compound & space group & case & theory & theoretical band-gap energy [eV] & experimental value \\
\hline
monoclinic Sn₂TaS₃TeSe₂ & Cm & - & LDA & 0.00 & - \\
KPbP & P63mc & (11-20) surface, 8.3 Å film & HISS & 1.03 & - \\
Ti5Ni7 & P-3m1 & (10-10) surface, 8.2 Å film & HSE06 & 0.00 & - \\
tetragonal Al₄Ga₄Mg₅ & I4/m & (100) surface, 7.7 Å thin film & HSE06 & 0.00 & - \\
Zr₄ScN₅ & - & thin film exposing the (110) face, parent-cubic {210} orientation, thickness of about 10 Å, with replacement of the outermost nitrogen by oxygen & r²SCAN & 0.00 & - \\
Pb7S5Se2 & P-1 & (010) surface, 8.5 Å film & SG4 & 0.60 & - \\
trigonal TiHfWS₆ & P312 & - & OFR2 & 0.00 & - \\
tetragonal Y₂MgCa & P4/mmm & (110) surface, 10.6 Å thin film & PBEsol & 0.00 & - \\
monoclinic Co₄WV₃Ge₄ & Pm & - & r²SCAN & 0.00 & - \\
B2CSe & I-42d & - & HSE06 & 1.59 & - \\
VCr3Mo2Ge2 & C2 & - & PBEsol & 0.00 & - \\
MoPd2Ge3 & Pmc21 & - & HSE12s & 0.00 & - \\
triclinic GaAlCa₂O₅ & P1 & - & N12-SX & 5.02 & - \\
monoclinic Ni₅Pt₂Fe₅ & C2/m & - & PBEsol & 0.00 & - \\
monoclinic OsSbTe & P2₁/c & (010) surface, 9.8 Å thin film & HSE06 & 0.00 & - \\
monoclinic BiScCa₂O₆ & P2₁/c & (010) surface, 5.8 Å thin film & r²SCAN & 1.92 & - \\
KNa2YBrCl5 & P1 & - & HSE06 & 6.37 & - \\
tetragonal NbSc₂Si₂ & P4/mbm & - & HSE06 & 0.00 & - \\
trigonal PdRhIr & P3̄m1 & (101̄0) surface, 7.0 Å thin film & r²SCAN & 0.00 & - \\
Nb4B2SnS & P-6m2 & - & HSE06 & 0.00 & - \\
HfTiMoNi & P4mm & (110) surface, 9.0 Å film & HISS+SOC & 0.00 & - \\
tetragonal Sn₂PdSc₃ & P4/mmm & - & HSE06 & 0.00 & - \\
tetragonal CuNi₂Co & P4/mmm & (110) surface, 7.0 Å thin film & HSE06 & 0.00 & - \\
tetragonal GaNb₄Ge & P4/mcc & - & r²SCAN & 0.00 & - \\
CoPdNi4 & P3m1 & (11-20) surface, 5.1 Å film & AM05 & 0.00 & - \\
orthorhombic IrCo₃Ce₂B₄C₂ & C222 & - & SG4 & 0.00 & - \\
CePdAl3 & I4mm & (100) surface, 8.5 Å film & HSE06 & 0.00 & bulk CePdAl3 (alloy, I4mm): band gap 0 eV (metallic, no gap) \\
orthorhombic ordered Sn₀.₅Ge₀.₅N & Ima2 & - & GW (G₀W₀@HSE06) & 1.47 & - \\
tetragonal AgCd₂Li₂ & P4/m & - & LDA (VWN) & 0.00 & - \\
SnTe5 & P2/m & (100) surface, 11.0 Å film & r2SCAN+D3(BJ)-ATM & 0.00 & - \\
tetragonal Os₂YSi₂ & I4/mmm & (100) surface, 4.1 Å thin film & HSE06 & 0.00 & - \\
tetragonal Ga₅VTi₄ & P4/mmm & (110) surface, 3.9 Å thin film & PBEsol & 0.00 & - \\